Calculated properties

At the AM05 level, monoclinic LuWN3 (No. 6) shows a calculated band-gap energy of 0.63 eV.
According to DFT (LDA), orthorhombic CuSn3O4 (No. 38) has a mean atomic volume of 16.4 Å^3/atom.
According to DFT (LDA), SiSH2 (Cm) has a minimum optical phonon frequency ω_min at the Γ point (imaginary modes negative) of 83.78 cm^-1.
According to BLYP, hexagonal Hf4AuN2S (No. 187) has a calculated band-gap energy of 0.00 eV.
According to DFT-PBEsol, Ba2SrH3O3Br3 (R3) (+1% uniaxial strain along [11-20]) has a calculated band-gap energy of 4.08 eV.
At the r2SCAN+rVV10 level, cubic Ba2IrNiO6 (No. 225) ((001) biaxial strain, ε = +3%) shows a largest on-site spin moment of 1.753 Bohr magnetons, a strain-induced change in total energy of 15.66 meV atom⁻¹ and an average in-plane normal stress (+ tensile, − compressive) of 6.145 GPa.
According to DFT-r2SCAN, orthorhombic SrPtO3 (No. 74) (remark: without LO-TO splitting) has a highest Γ-point phonon frequency of 640 cm^-1.
At the PET-OMat-S (machine-learned potential) level, cubic TaAgCo4 (No. 216) shows a mean atomic volume of 12.7 Å^3/atom.
At the GW (G0W0 from r2SCAN) level, ZrSn2S3Se3 (P3m1) (+1.5% uniaxial strain along [11-20], other dimensions held) shows a calculated minimum vertical band gap of 2.082 eV.
According to HSEsol, Sn2PbSi (P-6m2) (-3% uniaxial strain along [0001]) has a mean atomic volume of 30.8 Å^3/atom.
At the GFN1-xTB (tight binding) level, GeC (R-3m) (-1.5% biaxial strain in the (0001) plane) shows a mean atomic volume of 12.6 Å^3/atom.
According to DFT-HSE06, W3Ta (Pmm2) has a calculated band-gap energy of 0.00 eV.
According to DFT (LDA), alpha-PbO2-type SnO2 (Pbcn) has a minimum optical phonon frequency ω_min at the Γ point (imaginary modes negative) of 138.3 cm^-1.
According to DFT-HSE06, triclinic Bi2Sb4As3Se3 (No. 2) has a density of states within about 0.4 eV of the Fermi energy of 0.378 states/eV per atom.
At the DFT-PBEsol level, triclinic BeCd2Hg2Te5 (No. 1) shows a reciprocal of the direction-averaged inverse hole effective mass of 0.118 m_e, a maximum zone-centre phonon frequency ω_max of the modelled cell of 421.9 cm^-1 and a BeCd4Te5–BeHg4Te5 mixing energy (I-4 endmembers as reference) of 1.834 meV atom⁻¹.
According to DFT-PBEsol, tetragonal HfRu2Cd (No. 123) has a mean atomic volume of 16.1 Å^3/atom.
According to PET-OMat-S (machine-learned potential), trigonal Ge3C (No. 164) has a mean atomic volume of 18.0 Å^3/atom.
According to DFT-r2SCAN, rhombohedral MgIn2HfO6 (No. 146) ([11-20] axis strained uniaxially by -4.5%) (remark: without LO-TO splitting) has a highest Γ-point phonon frequency of 685 cm^-1.
According to PET-OMat-S (machine-learned potential), orthorhombic Zr3WN4 (No. 25) has a VRH shear modulus G of 140.9 GPa, an E_Hill of 359.5 GPa, a Poisson's ratio (Hill) of 0.275, a longitudinal wave speed cL in a polycrystal of 7.016 km/s, a transverse acoustic velocity vT in polycrystalline form of 3.906 km/s and a θD^el of 573.1 K.
At the r2SCAN+D3(BJ) level, Ta3NbC2Se4 (Cm) shows a mean bond length at the Nb site for 3-fold coordination of 2.256 Å and a mean bond length at the Ta site for 3-fold coordination of 2.230 Å.
According to WC, ScPtCuZn (F-43m) has a density of states within about 0.2 eV of the Fermi energy of 0.505 states/eV per atom and a mean magnitude of the group velocity on the Fermi surface of 6.359 10⁵ m/s.
At the PET-MAD-S 1.6 (machine-learned potential) level, trigonal RbAgHfF6 (No. 149) (remark: without LO-TO splitting) shows a highest Γ-point phonon frequency of 573 cm^-1.
At the DSH level, rhombohedral Ba3Lu4O9 (No. 155) (under +3.6% shear between [11-20] and [1-100]) shows a calculated band-gap energy of 6.02 eV. When unstrained Ba3Lu4O9 (R3) is measured, the band gap is 5.64 eV (powder, diffuse reflectance).
According to PET-OMAD-S (machine-learned potential), Mg2Cd2HgSeTe4 (Cm) has a ΔEf of -0.53 eV/atom.
At the PET-MAD-S 1.6 (machine-learned potential) level, AgHg2InS4 (I-42m) (+3% uniaxial strain along [001]) shows a minimum optical phonon frequency ω_min at the Γ point (imaginary modes negative) of 16.59 cm^-1.
According to DFT-r2SCAN, CaYPd4In2 (P-6m2) has a phonon contribution to the basal-plane electrical resistivity at 300 K of 10.91 micro-ohm cm, a phonon resistivity ρph parallel to c at T = 300 K of 25.28 micro-ohm cm, an electron-phonon coupling constant λ of 0.312 and a 300 K electron mean free path of 9.712 nm.
According to DFT-r2SCAN, cotunnite (PbCl2) (Pnma) (at 4 GPa) has a calculated minimum vertical band gap of 4.450 eV. In experiments on PbCl2 (orthorhombic, Pnma) at ambient pressure, the band gap is 4.88 eV (298 K).
At the PET-OMat-S (machine-learned potential) level, monoclinic La2AuCu (No. 6) shows a bulk modulus of 53 GPa.
According to rev-vdW-DF2, rhombohedral KTlBa2Br6 (No. 146) has a ΔEf of -2.06 eV/atom.
At the DFT-r2SCAN level, rhombohedral RbCs4AuP2 (No. 166) shows a ΔEf of -0.44 eV/atom.
According to DFT (LDA), tetragonal CoPt2Ni2 (No. 107) has a magnetic moment per atom of 0.72 μB per atom.
According to TM, CaSb2ZrO6 (R3) has a mean atomic volume of 15.9 Å^3/atom.